Simulation summary

[r²SCAN] monoclinic Cd6SSe5 (Cm), Cl-on-Se substitution (ClSe) (site 2 of 5), 10% Cl substitution: lattice constant a = 22.50 Å, lattice constant b = 4.334 Å, lattice constant c = 7.084 Å, mean distance from the doped site to its 4 nearest neighbours = 2.797 Å, change in volume per atom = 1.602 %
[GGA-PBEsol] tetragonal InBi (P4/nmm), Ge-on-In substitution (GeIn), 12.5% Ge substitution: lattice constant a = 4.912 Å, lattice constant c = 4.779 Å, mean distance from the doped site to its 12 nearest neighbours = 3.411 Å, change in volume per atom = -1.070 %
[GGA-PBE] tetragonal LaPt2Si2 (P4/nmm): lattice constant a = 4.323 Å, lattice constant c = 9.887 Å [measured: a = 4.282, c = 9.827 Å (CaBe2Ge2-type tetragonal, powder X-ray diffraction)]
[GGA-PBEsol] Cr2AlB2 MAB phase, Ga-on-Al substitution (GaAl), biaxially strained by +1% in the ordered crystal's own (100) plane, 1 out of 5: lattice constant a = 2.892 Å, lattice constant b = 11.09 Å, lattice constant c = 2.930 Å, mean distance from the doped site to its 2 nearest neighbours = 2.303 Å, change in volume per atom = 0.024 %
[GGA-PBE] L10 PtPd, Fe-on-Pt substitution (FePt), biaxial ε_∥ = -0.75% on (001), 12.5% Fe: lattice constant a = 2.772 Å, lattice constant c = 3.962 Å, mean distance from the doped site to its 12 nearest neighbours = 2.755 Å, change in volume per atom = -0.597 %
[PBE+D3(BJ)] 1T-SnSe2 (P-3m1), Ga substituting for Sn, 1 in 9: lattice constant a = 3.849 Å, lattice constant c = 5.811 Å, mean distance from the doped site to its 6 nearest neighbours = 2.651 Å, change in volume per atom = -2.658 %
[GGA-PBEsol] Sn2GeSi (P-4m2): lattice constant a = 4.279 Å, lattice constant c = 6.059 Å
[r²SCAN] SrCaSi (Pnma): lattice constant a = 8.100 Å, lattice constant b = 4.939 Å, lattice constant c = 9.105 Å [measured: a = 8.108, b = 4.944, c = 9.17 Å (single crystal, single-crystal X-ray diffraction, on the paper's own axes)]
[r²SCAN] rhombohedral In3GaAlP5 (R3m): lattice constant a = 4.047 Å, lattice constant c = 49.73 Å, density = 4.209 g/cm³, mean distance to the nearest neighbour = 2.436 Å, shortest distance between two atoms = 2.354 Å
[GGA-PBE] In5P2As3 (Cm), Pb substituting for In (next to 3 As and 1 P), 1 in 15: lattice constant a = 7.485 Å, lattice constant b = 21.68 Å, lattice constant c = 4.330 Å, mean distance from the doped site to its 4 nearest neighbours = 2.783 Å, change in volume per atom = 1.539 %
[GGA-PBE] orthorhombic Hf3Zr4Sn (Pmm2): lattice constant a = 3.232 Å, lattice constant b = 10.21 Å, lattice constant c = 5.542 Å
[GGA-PBEsol] rhombohedral YAlO3 (R-3c): lattice constant a = 5.257 Å, lattice constant c = 12.60 Å, density = 5.417 g/cm³, mean distance to the nearest neighbour = 1.956 Å, shortest distance between two atoms = 1.888 Å [measured: YAlO3 (perovskite, Pnma): density = 5.37 g/cm³ (single crystal)]